Calculated properties

compound, space group, system, observed, functional, remark, average volume per atom [Å3/atom]
RbTlPdF3Br, Pm, -1% equibiaxial strain in (001), -, vdW-DF, -, 24.5
LiSrBi, P63/mmc, -, -, PBEsol, -, 28.6
Ba2LaRuO6, R-3, uniaxially strained by +2% along [0001], unstrained Ba2LaRuO6 (P-1): volume = 15.59 Å³/atom (diffraction), PBEsol, not the ground state, 15.4
BaGa2Sb, P4mm, -, -, AM05, -, 28.8